Calculated properties

compound & symmetry & system & method & result & measured \\
\hline
chalcopyrite ZnSnP2 & I-42d & - & HSE06 & lattice thermal conductivity in its best direction at 300 K by the Boltzmann equation in HSE06 38.86 W/(m K); rise in the lattice thermal conductivity in HSE06 at 300 K with one isotope of each element 12.7 % & - \\
Ti2GeC MAX phase & P63/mmc & - & r2SCAN & magnetic moment 0.00 μB per atom & - \\
SrNi3Ga2 & Cmmm & spin-orbit: if heavy & r²SCAN with the coupling to phonons & Sommerfeld coefficient γ in r2SCAN, with any correction for spin-orbit coupling 13.52 mJ/(mol K²) & - \\
chalcopyrite CuAlS2 & I-42d & - & r2SCAN & bulk modulus 88 GPa & bulk modulus 99 GPa (300 K, X-ray diffraction under pressure) \\
Zr2Ta2C3 & C2/m & - & phonons alone in r²SCAN, at 300 K & mean free path of electrons at 300 K in r2SCAN 9.4 nm & - \\
Nb7Fe6 & R-3m & - & r2SCAN & magnetic moment 0.00 μB per atom & - \\
In2AsP & P-4m2 & - & HSE06 & magnetic moment 0.00 μB per atom & - \\
Hf4MnZn3 & P4/mmm & - & r2SCAN & volume 17.2 Å³ per atom & - \\